TaHfSe4 (tantalum hafnium selenide) (P2/m) by rev-vdW-DF2 => ΔE_f -1.0 eV atom⁻¹
rhombohedral KAsF6 (R-3), -3% uniaxial strain along [11-20] by DFT (PBE) => cell volume per atom 15 Å^3/atom [measured: unstrained KAsF6 (R-3): volume = 14.17 Å³/atom (291 K, diffraction)]
2H-InCuO2 (P63/mmc), at a pressure of 3 GPa by GW (G0W0 from PBE) => theoretical min. direct gap 1.829 eV
CsCl-type InRh (Pm-3m) by r2SCAN meta-GGA => cell volume per atom 17 Å^3/atom [measured: volume = 16.32 Å³/atom (diffraction)]
GeSiCSn (Pmm2) by DFT (PBEsol) => length of lattice vector a 3.235 Å, b-axis length 3.968 Å, c-axis length 5.551 Å, density 5.394 g cm⁻³, nearest-neighbor distance averaged over all atoms 2.112 Å
PbSbAsO6 (P-31c), +2.4% isotropic strain within the (0001) plane by DFT (PBEsol) => average electron effective mass 0.38 m₀
intermetallic Ca2GdCo6Zn9 (P6/mmm) by PBE+U => maximum atom-resolved spin moment 6.950 μB
CoNi3Si4 (Pm), +1% biaxial strain in the (100) plane by DFT (PBEsol) => cell volume per atom 12 Å^3/atom
CrMn3O8 (chromium manganese oxide) (C2/m), uniaxial strain ε = -1.6% along [001] by optB88-vdW => N(E) within ~0.4 eV of E_F 0.312 states/eV per atom, degree of spin polarisation around E_F -36.98 %, maximum atom-resolved spin moment 2.469 μB
HfZr2TiO8 (hafnium zirconium titanium oxide) (Pm), -2.25% isotropic strain within the (100) plane by DFT (PBEsol) => distance from titanium to the furthest atom in its first coordination sphere 2.274 Å, relative change in the (100) interplanar spacing 1.392 %
GeSSe, sheet, +3% biaxial strain in its plane by PET-OMat-S (machine-learned potential) => total energy per atom referenced to zero strain 17.44 meV/atom, avg. in-plane σ_2D (tension > 0) 2.436 N/m
AuLiI2 (gold lithium iodide) (R3m) by PET-OMat-S (machine-learned potential) => bulk elastic modulus 21 GPa
Li2BiVO6 (lithium bismuth vanadium oxide) (P4/m), at a pressure of 6 GPa by PET-OMAD-S (machine-learned potential) => cell volume per atom 11 Å^3/atom
HfSnSi2O8 (I-4m2) by DFT (PBE) => average electron effective mass 0.42 m₀
intermetallic TaAg (Cmmm) by DFT (PBE) => ΔE_f 0.4 eV atom⁻¹
Y2HfSiO7 (Cm), uniaxial [001] strain of +1%, laterally clamped by MACE-MPA-0 (machine-learned potential) => total energy per atom referenced to zero strain 0.596 meV/atom, uniaxial stress (tension positive) 1.281 GPa
zinc-blende CdTe (F-43m) by GW (G0W0 from PBE) => theoretical band gap 1.2 eV [measured: band gap = 1.56 eV (bulk)]
matlockite (PbFCl) (P4/nmm), at a pressure of 6 GPa by AM05 => average electron effective mass 0.39 m₀
intermetallic RuCuHg2 (P4/mmm) by DFT (PBE) => density 13.86 g cm⁻³, nearest-neighbor distance averaged over all atoms 2.805 Å, length of lattice vector a 3.047 Å, c-axis length 7.300 Å, average distance from the Ru site to its 14 nearest neighbors 3.027 Å
K4SrSe2F2 (P4/mmm), uniaxial strain ε = +2.4% along [001] by DFT-LDA => cell volume per atom 33 Å^3/atom
HgZnSSe (R3m) by DFT (PBE) (remark: doubtful: the gap is so narrow that the bands may be inverted) => directional harmonic mean hole mass ⟨1/m_h*⟩⁻¹ 0.078 m₀
wurtzite MgSe, +3.6% [0001]/[11-20] shear strain by DFT (PBEsol) => nearest-neighbor distance averaged over all atoms 2.565 Å, shortest Mg–neighbor distance in the first coordination shell 2.565 Å, distance from magnesium to the furthest atom in its first coordination sphere 2.576 Å
KSrTiBiO6 (F-43m) by DFT (PBE) => density 5.870 g cm⁻³, nearest-neighbor distance averaged over all atoms 2.167 Å, length of lattice vector a 8.157 Å, average distance from the Ti site to its 6 nearest neighbors 1.970 Å
AlHf2VO8 (aluminum hafnium vanadium oxide) (I-4) by DFT (PBE) => average electron effective mass 2.83 m₀